Fe₃CoPdIr (space group P3m1, no. 156); HISS; D(E) averaged from about 0.2 eV below to about 0.2 eV above E_F: 0.275 states/eV per atom; spin polarisation near the Fermi level: -30.56 %; maximum site-projected spin moment: 3.478 Bohr magnetons
VPdSi (space group Pnma); PBEsol+SOC; D(E) averaged from about 0.4 eV below to about 0.4 eV above E_F: 0.850 states/eV per atom; maximum site-projected spin moment: 0.481 Bohr magnetons; magnitude of the largest atomic orbital magnetic moment: 0.003 Bohr magnetons
Ti2Ge (space group I4/mcm); MS-B86bl; volume per atom: 16.3 Å3/atom
Ca₃STe₂ (space group P3̄m1, no. 164); HSE; single-crystal elastic constant C13: 28.95 GPa; single-crystal elastic constant C33: 76.70 GPa; single-crystal elastic constant C44: 35.29 GPa; polycrystalline Poisson's ratio ν (Hill average): 0.233; polycrystalline P-wave velocity: 4.642 km s⁻¹; aggregate shear-wave velocity V_S: 2.740 km s⁻¹
BiNiO₃ (space group R3c, no. 161); GAM; ΔH_f: -0.70 eV/atom
Hf₆CuGa₂ (space group P6̄2m, no. 189); GGA-PBEsol; calculated band-gap energy: 0.00 eV
Mg4PdCu2 (space group R-3m); GGA-PBEsol; bulk elastic modulus: 66 GPa
TiOCl, nanosheet; r²SCAN; work function: 5.15 eV
MoPd (space group Pmma, no. 51); OFR2; ΔH_f: -0.02 eV/atom
LaZnPTe (space group R-3m); vdW-DF-C09; D(E) averaged from about 0.2 eV below to about 0.2 eV above E_F: 0.112 states/eV per atom
ordered Al₀.₁₂₅Sc₀.₈₇₅N (space group R3̄m, no. 166); SevenNet-0 (machine-learned potential); Hill shear modulus: 101.8 GPa; polycrystalline Young's modulus (Hill): 259.8 GPa; single-crystal elastic constant C11: 326.4 GPa; single-crystal elastic constant C12: 131.2 GPa; single-crystal elastic constant C13: 116.3 GPa; single-crystal elastic constant C33: 361.4 GPa
Rb₂KIn₃Sb₂ (space group R3̄m, no. 166); HSE; calculated band-gap energy: 0.00 eV
Be₃HgS₄ (space group P4̄3m, no. 215), cell parameters taken from Be₃HgSe₄; HLE17; harmonic average of the effective mass of holes over crystal directions: 0.568 m_0
V₅Mn₆Si (space group Cmmm, no. 65); MACE-MPA-0 (machine-learned potential); volume per atom: 11.8 Å3/atom
Ca₂Nb₂O₇ (space group C2/m, no. 12), +2% (001) biaxial strain; vdW-DF-C09; calculated lowest direct bandgap: 4.182 eV
Mg3Al2S6 (space group R3), on the lattice of Mg3Al2Se6; PET-OMAD-S (machine-learned potential); bulk elastic modulus: 24 GPa
CaAg2SnTe4 (space group I-42m); r²SCAN; electron band mass: 0.19 m_0
CuGaSb (space group I4mm, no. 107); HSE06+D3(BJ) (remark: doubtful: it includes the strain energy of another functional's geometry); ΔH_f: 0.18 eV/atom
Al₃As₂Se (space group P3̄m1, no. 164); SevenNet-l3i5 (machine-learned potential); single-crystal elastic constant C44: 39.97 GPa; polycrystalline Poisson's ratio ν (Hill average): 0.308; polycrystalline P-wave velocity: 5.276 km s⁻¹; aggregate shear-wave velocity V_S: 2.781 km s⁻¹; Θ_D (elastic): 348.1 K
PbHfS₃ (space group R3̄, no. 148), cell parameters taken from BaHfS₃; r²SCAN; strong-absorption onset (α = 10 μm⁻¹): 2.443 eV; reflectivity at 589 nm: 31.33 %; refractive index n (λ = 589 nm): 3.542; extinction coefficient k at 589 nm: 0.042; refractive index n (λ = 193 nm): 1.849; extinction coefficient k at 193 nm: 1.485
BaSiSe3 (space group C2/m); HSE; ΔH_f: -1.28 eV/atom
Ba₃Y₄O₉ (space group R3, no. 146); TASK; calculated band-gap energy: 5.45 eV [experiment: band gap = 5.59 eV (powder, diffuse reflectance)]
Ni4In (space group Imma); PET-OMat-S (machine-learned potential); lowest zone-centre optic mode frequency (negative when imaginary): 32.87 cm⁻¹
Nb₄ZnSnC₂ (space group P6̄m2, no. 187); PET-OMat-S (machine-learned potential) (remark: without LO-TO splitting); highest-frequency Γ mode without LO–TO splitting: 622 cm⁻¹
La2CCl2 (space group P-3m1); PBEsol+U+SOC; electron band mass: 0.52 m_0
NaAg₂YCl₆ (space group R3, no. 146); DFT-LDA; electron band mass: 0.39 m_0
HfZr₃Si₂Ge₂ (space group Pm, no. 6); PET-MAD-S 1.6 (machine-learned potential); ΔH_f: -0.89 eV/atom
InSc2AlO5 (space group P3m1); LDA+U; calculated band-gap energy: 0.00 eV
Co₇Ag (space group P6̄m2, no. 187); r²SCAN; volume per atom: 11.5 Å3/atom
VNbO4 (space group P21/m), +6.75% shear strain between [001] and [100]; SCAN; maximum site-projected spin moment: 1.625 Bohr magnetons
Al₇P₆Sb (space group Cm, no. 8); PET-OMAD-S (machine-learned potential); ΔH_f: -0.48 eV/atom
ordered NbW₀.₅Mo₂.₅ (space group Imm2, no. 44); r²SCAN; volume per atom: 16.2 Å3/atom